Computed values

γ-Ni$_2$SiO$_4$, ferromagnetic
functional: PBE
volume: 10 Å³ per atom
measured: Ni2SiO4 (Fd-3m): volume 9.30 Å³/atom (296 K, diffraction)

GeSiO4 in C2, +1.6% biaxial strain in the (001) plane, other dimensions held
functional: LDA
computed band gap: 4.3 eV

Ba$_2$LaNbO$_6$ in C2/m, -1% biaxial strain parallel to (001)
functional: PBEsol
longest distance from O to its first shell of neighbours: 1.997 Å
strain normal to the (001) plane: 1.043 %

Ga2NP in Pm, +2% biaxial strain in the (100) plane
functional: r²SCAN
energy relative to the unstrained cell: 9.219 meV/atom
mean in-plane stress, positive in tension: 4.736 GPa

Sc2In3Al2N7 in R3m, +1.5% uniaxial strain along [0001]
functional: r²SCAN
lattice constant a: 3.147 Å
lattice constant c: 54.79 Å
density: 6.218 g/cm³
mean distance to the nearest neighbour: 2.203 Å
shortest distance from Al to its first shell of neighbours: 2.129 Å
longest distance from Al to its first shell of neighbours: 2.145 Å

stolzite (PbWO$_4$), at 6 GPa
functional: PBE
electron effective mass: 1.00 electron masses

MgZnO$_2$ in Pmn2$_1$
functional: MACE-MPA-0 (machine-learned potential)
shear modulus (Hill average): 43.86 GPa
Young's modulus (Hill average): 117.8 GPa

rhombohedral LaGaO3 in R-3c
functional: PBE+D3
volume: 12 Å³ per atom
measured: volume 11.91 Å³/atom (diffraction)

Zr$_5$CN$_4$ in C2/m
functional: LDA
remark: doubtful: it includes the strain energy of another functional's geometry
formation energy: -2.2 eV per atom

Sc$_5$In$_3$N$_8$ in Pmm2, +1.6% [010] uniaxial strain
functional: PBE
computed band gap: 1.0 eV

YLuRu$_6$C$_4$ in P6/mmm, +2.25% (0001) biaxial strain, out-of-plane dimension fixed
functional: SevenNet-l3i5 (machine-learned potential)
energy relative to the unstrained cell: 22.78 meV/atom
mean in-plane stress, positive in tension: 12.26 GPa

Zr$_2$GeSiO$_8$ in Cmmm
functional: PBE
electron effective mass: 0.43 electron masses

CoSO$_4$ in Cmcm, at 4.5 GPa
functional: PBEsol+U
computed band gap: 2.4 eV

cubic LiI, -2% biaxial strain parallel to (001)
functional: GW (G0W0@PBE)
computed smallest direct gap: 6.192 eV
measured: unstrained LiI (rock salt, Fm-3m): band gap 6.1 eV (mostly low-temperature values)

HfZr$_3$S$_8$, sheet
functional: PBE
computed band gap: 1.2 eV

GaAlSeS in P3m1
functional: MACE-MPA-0+D3(BJ) (machine-learned potential)
elastic constant C44: 14.27 GPa
Poisson's ratio (Hill average): 0.228

HfZrTi$_2$Si$_4$ in Pm, +1.2% biaxial strain parallel to (001)
functional: revTPSS
density of states within about 0.2 eV of the Fermi level: 0.274 states/eV per atom

GeSSe, sheet, +1.2% in-plane uniaxial strain perpendicular to the shortest lattice vector
functional: HSE06
computed band gap: 0.7 eV

TiSe2, sheet
functional: LDA
ionization energy: 6.2 eV

CdZn$_3$Se$_3$Te in Cm
functional: PW91
computed band gap: 0.4 eV

TaNb$_3$P$_4$ in C2
functional: r2SCAN+D3(BJ)-ATM
volume: 16 Å³ per atom

KLaZr2O6 in I-42m, at 1.5 GPa
functional: LDA
computed band gap: 3.8 eV

anti-La2O3-type Mg$_3$Sb$_2$
functional: r²SCAN
computed band gap: 0.6 eV
measured: band gap 0.82 eV (0 K)

Cu$_2$MgSiS$_4$ in P-3m1
functional: MACE-MPA-0 (machine-learned potential)
lowest optical phonon at the zone centre (negative if imaginary): 11.29 cm⁻¹

AgNiAsCl in R3m, +0.75% biaxial strain parallel to (0001)
functional: PET-MAD-S 1.6 (machine-learned potential)
volume: 18 Å³ per atom

AlBN$_2$ in P-6m2
functional: PBE+D3(BJ)
volume: 12 Å³ per atom

Co$_3$Pd in C2/m
functional: BLYP
computed band gap: 0.0 eV

MoSe$_2$, sheet
functional: PBEsol
lowest optical phonon at the zone centre (negative if imaginary): 167.9 cm⁻¹

K$_2$Fe$_2$Ta$_4$O$_{13}$ in C2/m
functional: PBE+U
magnetic moment: 0.4 μB per atom

Sr$_2$TiNbO$_6$ in I4/m
functional: MACE-MPA-0 (machine-learned potential)
lowest optical phonon at the zone centre (negative if imaginary): -28.36 cm⁻¹

MgLi$_2$ in Fd-3m, +2% biaxial strain parallel to (001)
functional: LDA
lowest optical phonon at the zone centre (negative if imaginary): 49.82 cm⁻¹

HfZrC$_2$ in P4/mmm
functional: LDA
formation energy: -1.0 eV per atom